Calculated properties

Compound; Symmetry; System; Functional; Remark; Net magnetic moment [μB per atom]; lab value
Fe4Ni2AlGa; P-4m2; superlattice with 1/1 periodicity; TPSS; -; 1.20; -
HfPtCo4; F-43m; -; r²SCAN; -; 1.08; -
TiCo2Pt; P4/mmm; -; WC; -; 0.00; -
MoPt3; Pm-3m; -; r²SCAN; -; 0.53; -
TiAu2; I4/mmm; -; r²SCAN; -; 0.18; -
Mn2AlIn; P4/mmm; -; PBEsol; -; 1.28; -
Mn2Ga2Se5; -; nanosheet; r2SCAN+rVV10; not the ground state; 1.11; -
Co3Pt; Pmmn; -; WC; -; 1.37; -
MnFeAl4; P4/mmm; -; BEEF-vdW; -; 0.16; -
Cr2As; Fm-3m; -; LDA; not the ground state; 1.24; -
Gd2SbO2; I4/mmm; -; optB88-vdW+U; -; 2.80; -
V6AlGa; Pm-3; superlattice with 1/1 periodicity; PBEsol; doubtful; 0.07; -
W2CoNi; I4/mmm; -; HSE06; -; 0.28; -
CrSCl; -; nanosheet; LDA (VWN); -; 1.00; -
Hf8VMo; P2/m; 1 + 1 superlattice; AM05; -; 0.18; -
CuAgAlFeS4; I-4; superlattice with 1/1 periodicity; LDA; not the ground state; 0.53; -
SmInTe2; R-3m; -; HSE06; -; 1.46; -
MnCo3Al4; P4/mmm; -; PBEsol; doubtful: a reported test of magnetic order or of stability may not show what is said of it; 0.22; -
TiWSi2O8; Imm2; superlattice with 1/1 periodicity; rSCAN; -; 0.03; -
Co3Ni3Pt2; Pmmn; 2 + 2 superlattice; HSE06; -; 1.19; -
Yb2Eu2Bi2O; I4/mmm; superlattice with 1/1 periodicity; TASK; 4f moments left out; 2.00; -
Fe3Ge; Fm-3m; -; LDA; -; 1.23; saturation moment per atom 1.323 μB (saturation magnetisation)
U2BiSbTe2; P-4m2; superlattice with 1/1 periodicity; WC; -; 0.87; -
U2CuNiP4; P-4m2; superlattice with 1/1 periodicity; HISS; -; 0.48; -